{"formula": "CdHgZn2S4", "sg": "No. 156", "case": "under biaxial strain of -3% in the (0001) plane", "xc": "DFT-PBE", "remark": "doubtful", "mean electronic relative permittivity": 7.410, "long-wavelength refractive index (mean over directions)": 2.722}
{"formula": "c-boron nitride", "xc": "r2SCAN+D3(BJ)", "mean electronic relative permittivity": 4.447, "long-wavelength refractive index (mean over directions)": 2.109, "birefringence (extraordinary less ordinary index)": 0.000, "lab value": "electronic permittivity = 4.5, refractive index = 2.117 (zincblende, nominally at 540-590 nm); BN (hexagonal layered (hBN), P63/mmc): size of the birefringence = 0.9 (single crystal, at 250 nm, optically negative, imaging spectroscopic ellipsometry)"}
{"formula": "TiSi2C3", "sg": "No. 36", "xc": "DFT-PBEsol", "remark": "doubtful", "mean electronic relative permittivity": 11.43, "long-wavelength refractive index (mean over directions)": 3.380}
{"formula": "thallium iodide", "sg": "No. 225", "xc": "DFT (LDA)", "mean electronic relative permittivity": 5.831, "lab value": "TlI (Cmcm): electronic permittivity = 7.7 (square of refractive index, labelled sodium D line)"}
{"formula": "willemite-II Si3N4", "sg": "I-43d", "case": "-0.5% biaxial strain in the (001) plane", "xc": "DFT-r2SCAN", "mean electronic relative permittivity": 4.380, "lab value": "unstrained Si3N4 (P63/m): electronic permittivity = 4"}
{"formula": "Tl3AsS3", "sg": "R3m", "case": "-2% biaxial strain in the (11-20) plane", "xc": "DFT-PBEsol", "remark": "doubtful", "mean electronic relative permittivity": 11.63, "long-wavelength refractive index (mean over directions)": 3.410}
{"formula": "tetragonal lead titanate", "sg": "No. 99", "xc": "DFT (LDA)", "mean electronic relative permittivity": 7.121, "long-wavelength refractive index (mean over directions)": 2.669, "birefringence (extraordinary less ordinary index)": -0.108, "lab value": "electronic permittivity = 6.25, refractive index = 2.668 (ceramic, at 633 nm, 300 K, ellipsometry)"}
{"formula": "ScAlN2", "sg": "No. 123", "case": "under biaxial strain of +1% in the (110) plane", "xc": "DFT (LDA)", "remark": "doubtful", "mean electronic relative permittivity": 9.890}
{"formula": "ZrSi2C3", "sg": "No. 186", "xc": "DFT-PBE", "remark": "doubtful", "mean electronic relative permittivity": 12.96, "long-wavelength refractive index (mean over directions)": 3.600}
{"formula": "B3 aluminum phosphide", "case": "under biaxial strain of +3% in the (111) plane", "xc": "DFT-PBE", "mean electronic relative permittivity": 8.269, "long-wavelength refractive index (mean over directions)": 2.876, "birefringence (extraordinary less ordinary index)": -0.054, "lab value": "unstrained AlP (F-43m): electronic permittivity = 7.54, refractive index = 3.03 (near band-gap wavelength)"}
{"formula": "NaNbO3", "sg": "R3m", "xc": "DFT-PBEsol", "mean electronic relative permittivity": 5.188, "long-wavelength refractive index (mean over directions)": 2.278, "birefringence (extraordinary less ordinary index)": -0.108}
{"formula": "GaB3N2P2", "sg": "No. 44", "xc": "PBE+D3(BJ)", "mean electronic relative permittivity": 7.598, "long-wavelength refractive index (mean over directions)": 2.756}
{"formula": "3C-silicon carbide", "case": "under 2.5 GPa pressure", "xc": "DFT-PBE", "mean electronic relative permittivity": 6.924, "long-wavelength refractive index (mean over directions)": 2.631, "birefringence (extraordinary less ordinary index)": 0.000, "lab value": "SiC (3C, F-43m) at ambient pressure: electronic permittivity = 6.38 (infrared transmission); SiC (6-layer polytype, P63mc) at ambient pressure: size of the birefringence = 0.043 (at 589 nm, Thibault's sodium-light value); SiC (cubic, F-43m) at ambient pressure: refractive index = 2.65 (at 589 nm)"}
{"formula": "In6P5As", "sg": "No. 156", "xc": "DFT-r2SCAN", "remark": "doubtful", "mean electronic relative permittivity": 10.04}
{"formula": "CuAu-ordered Ga2PAs", "case": "under biaxial strain of -0.5% in the (001) plane", "xc": "DFT-PBE", "remark": "doubtful", "mean electronic relative permittivity": 12.70}
{"formula": "KCaCO3F", "sg": "No. 187", "case": "under biaxial strain of -1.2% in the (0001) plane", "xc": "PBE+D3", "mean electronic relative permittivity": 2.451, "long-wavelength refractive index (mean over directions)": 1.565, "birefringence (extraordinary less ordinary index)": -0.131}
{"formula": "rutile-type silica", "case": "-1.5% strain applied along the [100] axis", "xc": "PBE+D2", "mean electronic relative permittivity": 3.445, "lab value": "unstrained SiO2 (amorphous): electronic permittivity = 2.25"}
{"formula": "wurtzite GaP", "sg": "P63mc", "case": "+2.4% uniaxial strain along [11-20], other dimensions held", "xc": "DFT-PBEsol", "remark": "doubtful", "mean electronic relative permittivity": 10.56, "long-wavelength refractive index (mean over directions)": 3.250, "lab value": "unstrained GaP (F-43m): electronic permittivity = 9.1 (300 K); unstrained GaP (sphalerite, F-43m): refractive index = 3.2"}
{"formula": "diindium pentatelluride", "sg": "No. 87", "xc": "DFT-PBEsol", "remark": "doubtful", "mean electronic relative permittivity": 16.29, "long-wavelength refractive index (mean over directions)": 4.036}
{"formula": "cubic barium stannate", "sg": "No. 221", "case": "Pm-3m starting model", "xc": "DFT-PBEsol", "remark": "doubtful", "mean electronic relative permittivity": 5.116, "lab value": "electronic permittivity = 3.39 (cubic perovskite, single crystal)"}
{"formula": "Rb2PtC2", "sg": "No. 164", "case": "in the K2PtC2 lattice", "xc": "DFT-PBE", "remark": "doubtful", "mean electronic relative permittivity": 7.257, "long-wavelength refractive index (mean over directions)": 2.694}
{"formula": "Sc2InN3", "sg": "P-3m1", "case": "+2% biaxial strain in the (10-10) plane, other dimensions held", "xc": "r2SCAN+D3(BJ)", "mean electronic relative permittivity": 8.632, "long-wavelength refractive index (mean over directions)": 2.938}
{"formula": "PbZnSSe", "sg": "No. 156", "xc": "DFT-PBE", "remark": "doubtful", "mean electronic relative permittivity": 7.256, "long-wavelength refractive index (mean over directions)": 2.694}
{"formula": "layered hexagonal AlN", "sg": "P63/mmc", "xc": "DFT-PBE", "mean electronic relative permittivity": 4.617, "long-wavelength refractive index (mean over directions)": 2.149, "birefringence (extraordinary less ordinary index)": 0.106, "lab value": "AlN (P63mc): electronic permittivity = 4.6; AlN (phase not stated): refractive index = 2.2 (single crystal, approximate, nearly constant over 400-600 nm)"}